Calculated properties

Q: What does DFT-PBEsol give for Ge₂BiSbTe₅ (space group P1)?
A: The average volume per atom is 30.7 Å³/atom.

Q: What does PET-OMat-S (machine-learned potential) give for B2 VRu (space group Pm3̄m) (P4/mmm before relaxation)?
A: The average volume per atom is 13.6 Å³/atom.
In the lab, it shows a volume of 13.50 Å³/atom (diffraction).

Q: What does DFT-PBEsol give for CaYSe2 (space group R-3m) (+4.5% biaxial strain in the (0001) plane)?
A: The average volume per atom is 25.0 Å³/atom.

Task: estimate the DFT-PBEsol result for NiAl₄ (space group I4/m).
Answer: average volume per atom 14.3 Å³/atom

Task: estimate the PET-OMAD-S (machine-learned potential) result for HfTa₄W₅ (space group P4/mmm).
Answer: average volume per atom 16.8 Å³/atom

Task: estimate the HSE06+D3(BJ) result for SrAs4O6Br2 (space group I4/mmm).
Answer: average volume per atom 14.8 Å³/atom

Task: estimate the DFT-r2SCAN result for MgZrRuRh (space group P4̄2m).
Answer: average volume per atom 16.1 Å³/atom

Q: What does SCAN+rVV10 give for BaGa₂GeO₆ (space group R3̄)?
A: The average volume per atom is 13.8 Å³/atom.

Task: estimate the DFT-PBEsol result for Y₃Ta₂N₅O₂ (space group I4/mmm).
Answer: average volume per atom 13.1 Å³/atom

Q: What does PET-OMat-S (machine-learned potential) give for Rh₃Ni₃Cu₂Al₈ (space group P4/mmm)?
A: The average volume per atom is 12.9 Å³/atom.

Task: estimate the rev-vdW-DF2 result for B₂NAs (space group P3m1).
Answer: average volume per atom 12.1 Å³/atom

Q: What does vdW-DF2 give for NaCl-type strontia?
A: The average volume per atom is 18.3 Å³/atom.
When SrO (Fm-3m) is measured, the volume is 17.01 Å³/atom (diffraction).

Task: estimate the BEEF-vdW result for tin monotelluride (space group Pnma).
Answer: average volume per atom 35.6 Å³/atom
Experimentally, SnTe (Fm-3m) has a volume of 31.55 Å³/atom (diffraction).

Q: What does DFT-PBEsol give for PtPd2Cu9 (space group P4/mmm) (-1% uniaxial strain along [100])?
A: The average volume per atom is 12.2 Å³/atom.

Task: estimate the DFT-PBEsol result for wurtz-stannite Ag₂CdSiS₄.
Answer: average volume per atom 21.5 Å³/atom

Q: What does DFT-r2SCAN give for In₂TiF₆ (space group P3̄m1)?
A: The average volume per atom is 16.0 Å³/atom.

Task: estimate the DFT-r2SCAN result for RhPt₂AlGa (space group Cmmm).
Answer: average volume per atom 14.6 Å³/atom

Q: What does rVV10 give for C₃HClTe₃ (space group P2₁/c)?
A: The average volume per atom is 23.0 Å³/atom.

Q: What does PBEsol+D3(BJ) give for C₅H₅ClIAs (space group P2₁/m) (P = 3 GPa)?
A: The average volume per atom is 12.4 Å³/atom.

Q: What does DFT-r2SCAN give for As₄Te₃ (space group R3̄m)?
A: The average volume per atom is 26.7 Å³/atom.

Q: What does GFN1-xTB (tight binding) give for V5PtC2 (space group Immm) (remark: doubtful: it relaxed to a cell whose proportions differ from the given one's by over 8%)?
A: The average volume per atom is 11.4 Å³/atom.

Q: What does MACE-MPA-0+D3(BJ) (machine-learned potential) give for CaZrTi₂O₇ (space group C2)?
A: The average volume per atom is 14.3 Å³/atom.

Q: What does DFT-r2SCAN give for Ir4Ni3Ag (space group P-4m2)?
A: The average volume per atom is 13.3 Å³/atom.

Q: What does DFT-PBEsol give for Pt₂NiAg₃ (space group C2/m)?
A: The average volume per atom is 14.9 Å³/atom.

Task: estimate the GFN1-xTB (tight binding) result for Sn₄CSi₃ (space group Amm2).
Answer: average volume per atom 23.2 Å³/atom

Task: estimate the DFT-r2SCAN result for TaIr₃Al₂ (space group P6₃/mmc).
Answer: average volume per atom 14.9 Å³/atom

Task: estimate the MACE-MPA-0 (machine-learned potential) result for Mg₂TiS₄ (space group P3̄m1).
Answer: average volume per atom 21.4 Å³/atom

Q: What does DFT-HSE06 give for TaAu₃ (space group P6̄m2)?
A: The average volume per atom is 17.7 Å³/atom.

Task: estimate the SOGGA11 result for Ti₄AuC₂As (space group P6̄m2) (+4.5% [112̄0] uniaxial strain).
Answer: average volume per atom 14.2 Å³/atom

Q: What does DFT (LDA) give for In₄NPSb₂ (space group R3m) (+1.5% equibiaxial strain in (0001))?
A: The average volume per atom is 27.1 Å³/atom.

Task: estimate the DFT-r2SCAN result for RuBi₂ (space group Pnnm).
Answer: average volume per atom 24.1 Å³/atom

Q: What does DFT-r2SCAN give for Pb₂CrWO₆ (space group Fm3̄m) (-1.6% [110] uniaxial strain)?
A: The average volume per atom is 12.3 Å³/atom.